compound  space group  system  method  remark  result  experiment
CuGaSi2O6  No. 155  -  r²SCAN  -  volume per atom 8.4 Å3/atom  -
Ga3AlP2Bi2  No. 160  -  r²SCAN  -  density 5.741 g cm⁻³; ⟨dNN⟩ 2.488 Å; unit-cell parameter a 4.176 Å; length of lattice vector c 41.15 Å; ⟨d⟩ from the Bi site to its 4 NNs 2.668 Å  -
AlBN2  No. 115  biaxial ε∥ = +2%, (001) plane  DD-r2SCANH  -  calculated Eg (direct) 5.082 eV  -
L12 MnNi3  No. 221  uniaxially strained by +2% along [001]  GGA-PBEsol  -  magnetic moment per atom 1.15 μB/atom  unstrained MnNi3 (Cu3Au type (L1_2), Pm-3m): saturation moment per atom 1.02 μB
BaCdAsH  No. 129  -  PET-MAD-S 1.6 (machine-learned potential)  -  volume per atom 23.3 Å3/atom  -
Zn4S3Se  P-4m2  -  r²SCAN  doubtful: two programs disagree under PBEsol  direction-averaged optical dielectric constant 5.670; orientationally averaged refractive index in the long-wavelength limit 2.381; birefringence (ne − no) -0.004  -
Ca2ZnO3  No. 71  -  GGA-PBEsol  -  lowest optical phonon frequency at Γ (imaginary shown as negative) -158.6 1/cm  -
SrLa2TiO6  No. 148  -  SevenNet-0 (machine-learned potential)  -  volume per atom 15.1 Å3/atom  -
SnBr2  C2/m  +1.5% uniaxial strain along [100], other dimensions held  DD-PBE0+SOC  -  calculated electronic band gap 2.71 eV  unstrained SnBr2 (Pnma): band gap 3.5 eV (single crystal, 300 K, optical absorption)
MgIn3O  No. 221  -  r²SCAN  -  unit-cell parameter a 4.805 Å; density 5.761 g cm⁻³; ⟨dNN⟩ 2.601 Å; average bond length from In to its 2 closest atoms 2.402 Å  -
Sr2MnO3  Immm  -0.5% uniaxial strain along [010]  GGA-PBEsol  without LO-TO splitting  top zone-centre optical mode 556 1/cm  -
lanthanum hafnium oxide  No. 12  -  r2SCAN+D3(BJ)-ATM  -  volume per atom 17.9 Å3/atom  -